B3AlN3As in P3m1 was studied in PBEsol, where its volume equals 8.8 Å³/atom.
hexagonal ordered AlSe₀.₅S₀.₅ in P-6m2, no. 187 (+1.5% equibiaxial strain in (0001)) was studied in PBE+D3(BJ), where its lattice constant a equals 3.691 Å, its lattice constant c equals 15.86 Å, its density equals 2.930 g/cm³, its mean distance to the nearest neighbour equals 2.397 Å, its shortest distance from S to its first shell of neighbours equals 2.353 Å and its longest distance from S to its first shell of neighbours equals 2.353 Å.
Within PBE0@PBE, trigonal MgZn₅O₆ in P31m, no. 157 (+1% equibiaxial strain in (10-10)) is found to have a calculated band gap of 3.53 eV.
Within LDA, hexagonal PdAu₃ in P-6m2, no. 187 is found to have a volume of 16.1 Å³/atom.
moschelite (HgI) was studied in SevenNet-0+D3(BJ) (machine-learned potential), where its volume equals 35.1 Å³/atom. In experiments on it, the volume is 34.92 Å³/atom (150 K, diffraction).
Hg3Zn2S3Se2 in R3m was studied in Stillinger-Weber (force field) (remark: without LO-TO splitting), where its highest zone-center phonon frequency equals 407 cm-1.
Within LAK, cubic LiLu₄InS₈ in F-43m, no. 216 is found to have a mean electron effective mass of 0.32 m_e.
Within LDA (VWN), beta-Bi₂Pd is found to have a calculated band gap of 0.00 eV. In the lab, Bi2Pd (I4/mmm) shows a band gap of 0 eV (β, a metal, no gap).
Within HSE06, orthorhombic ordered Hg₀.₅Cd₀.₅Se₀.₅Te₀.₅ in Pmm2, no. 25 (-1.5% equibiaxial strain in (010)) is found to have a calculated band gap of 0.51 eV.
CrVO4-type FePO₄ ((001)-plane biaxial strain: +2%, cell clamped out of plane) was studied in PBEsol, where its largest spin moment on one atom equals 3.866 μB. As measured, FePO4 (Pnma) has an ordered moment of 4.15 μB (for Fe, at 2 K, by neutron diffraction, on a powder).
tetragonal ScNbGe₄ in I422, no. 97 was studied in PET-OMat-S (machine-learned potential), where its volume equals 19.3 Å³/atom.
monoclinic YAlTaNbO₈ in P2, no. 3 was studied in PBEsol, where its calculated band gap equals 3.44 eV.
monoclinic CoPtSi₂ in P2₁, no. 4 was studied in LDA, where its formation energy equals -0.54 eV/atom.
orthorhombic Pb₂TiSnO₆ in Amm2, no. 38 was studied in TPSS (remark: doubtful: it includes the strain energy of another functional's geometry), where its formation energy equals -1.95 eV/atom.
trigonal PtAsF in P3m1, no. 156 (pressure: 2 GPa) was studied in HSE06, where its calculated smallest direct gap equals 2.087 eV.
monoclinic TiIr₃O₈ in P2/m, no. 10 (under uniaxial strain of +3% in the [001] direction, other dimensions fixed) was studied in LDA, where its density of states within about 0.4 eV of the Fermi level equals 0.412 states/eV per atom, its energy relative to the unstrained cell equals 9.125 meV/atom and its uniaxial stress, positive in tension equals 9.749 GPa.
Within PBE, tetragonal Cr₂Tl in I4/mmm, no. 139 (+1.5% equibiaxial strain in (001)) is found to have a density of states within about 0.2 eV of the Fermi level of 1.000 states/eV per atom, a mean Fermi velocity of 2.823 10⁵ m/s, an energy relative to the unstrained cell of 3.898 meV/atom and a mean in-plane stress, positive in tension of 2.743 GPa.
trigonal Ba₂TiSbS₆ in P-3m1, no. 164 was studied in r²SCAN+rVV10, where its density of states within about 0.2 eV of the Fermi level equals 0.163 states/eV per atom.
Within PBE, CaCu5-type SrCu₅ (+4.5% equibiaxial strain in (0001)) is found to have a density of states within about 0.2 eV of the Fermi level of 0.414 states/eV per atom, an energy relative to the unstrained cell of 21.16 meV/atom and a mean in-plane stress, positive in tension of 4.469 GPa.
trigonal ordered Ge₀.₇₅Si₀.₂₅ in P3m1, no. 156 (+2.4% equibiaxial strain in (0001)) was studied in r2SCAN, where its lowest optical phonon at the zone centre (negative if imaginary) equals 54.76 cm⁻¹.
Within PBEsol, a two-dimensional (2D) nanosheet of ordered Hf₀.₆Zr₀.₄S₂ is found to have a hole mass (harmonic mean over directions) of 0.240 m_e.
Within PBE, a sheet of PbCl2 is found to have an electron affinity of 4.44 eV.
IrSe2 in Pa-3 was studied in PET-OMAD-S (machine-learned potential), where its volume equals 18.0 Å³/atom. As measured, IrSe2 (Pnma) has a volume of 19.35 Å³/atom (diffraction).
Within SevenNet-l3i5 (machine-learned potential), AlIn3O6 in Pm is found to have a lowest optical phonon at the zone centre (negative if imaginary) of 56.03 cm⁻¹.
C15 ZrMn₂ in Fd-3m, no. 227 was studied in PBEsol, where its bulk modulus equals 200 GPa. In the lab, ZrMn2 (P63/mmc) shows a bulk modulus of 150 GPa (powder, high-pressure X-ray diffraction).
TaSbSe5 in I4mm was studied in TPSS, where its calculated band gap equals 0.00 eV.
Y2GeSnO7 in Cm (-2.25% biaxial strain in the (010) plane) was studied in PBE, where its volume equals 15.0 Å³/atom.
Within PBE+D3(BJ), CsCl-type LiAg in Pm-3m, no. 221 is found to have a calculated band gap of 0.00 eV.
Within PBEsol, a two-dimensional (2D) nanosheet of ordered Zr₀.₅Ti₀.₅Te₂ (in-plane strain: -3%, biaxial) is found to have a mean distance to the nearest neighbour of 2.771 Å, a height between the outermost atoms of 3.730 Å, a shortest distance from Te to its first shell of neighbours of 2.752 Å and a longest distance from Te to its first shell of neighbours of 2.843 Å.
Within PET-OMAD-S+D3(BJ) (machine-learned potential), trigonal S in P3₁21, no. 152 (+0.75% equibiaxial strain in (0001)) (remark: doubtful: it relaxed to a cell whose proportions differ from the given one's by over 8%) is found to have a volume of 20.5 Å³/atom. As measured, unstrained S (Fddd) has a volume of 25.78 Å³/atom (diffraction).
PbHfO3 in P4mm was studied in PBE (remark: doubtful: it includes the strain energy of another functional's geometry), where its energy relative to the Pm-3m structure equals -27.51 meV/atom.
Ti2N2O in Cmc21 (+1% uniaxial strain along [100]) was studied in PBEsol (remark: doubtful: the k-points may have missed a band edge, or a crossing of bands), where its mean electron effective mass equals 0.93 m_e.